DFT results

Formula; Symmetry; System; Functional; Calculated direct gap Eg,dir [eV]; measured
diamond cubic Si; Fd-3m; -; PBEsol; 2.518; smallest direct gap 3.35 eV (diamond, 0 K, at zone centre)
rhombohedral ordered Cd0.5Zn0.5SnO3; R3, rhombohedral; -; HSE06@PBE; 3.054; -
triclinic As2 Cs1 F12 Tl1; P-1, triclinic; ε_biax = -1.2% in the (001) plane; HSE06@PBE; 6.456; -
Ca3ZnO4; Imm2; -; r2SCAN; 2.723; -
Ge2Bi2Se2Te3; Cm; -; r2SCAN; 0.413; -
monoclinic ordered Al0.25In0.75P0.25As0.75; Pm, monoclinic; under 6 GPa; HSE06+D3(BJ); 1.526; -
ordered W0.5Mo0.5O3; -; 2D slab; HSE06; 3.371; -
trigonal ordered Sn0.75Si0.25Se2; P-3m1, trigonal; -; PBE+D3(BJ); 0.676; -
monoclinic Cd1 H2 O4 Sn1; Pm, monoclinic; -; HSE06@PBE; 2.733; -
wurtzite copper(I) chloride; P63mc, hexagonal; -; PBEsol; 0.593; CuCl (F-43m): band gap 3.4 eV
WMoSe4; P-6m2; +0.75% biaxial strain in the (0001) plane; B3PW91; 2.227; unstrained WMoSe4 (alloy, P63/mmc): smallest direct gap 1.6 eV (80 K, reflectance)
tetragonal ordered Cd0.5Zn0.5S; P-4m2, tetragonal; -; HSE06@PBE; 2.340; -
orthorhombic Al2 La1 O6 Sc1; Imm2, orthorhombic; -; GW (G0W0 from PBE); 6.032; -
orthorhombic ordered W0.25Mo0.75S2; Pmm2, orthorhombic; -; HSE06@PBE; 1.911; -
cubic hafnium silicate; F-43m, cubic; -; GW (G0W0 from PBE); 7.082; -
hexagonal lanthanum oxide; P6/mmm, hexagonal; +2% biaxial strain parallel to (0001), zero out-of-plane strain; WC; 2.013; La2O3 (C-form, Ia-3): optical gap 5.6 eV (film, onset of strong absorption, UV absorption edge)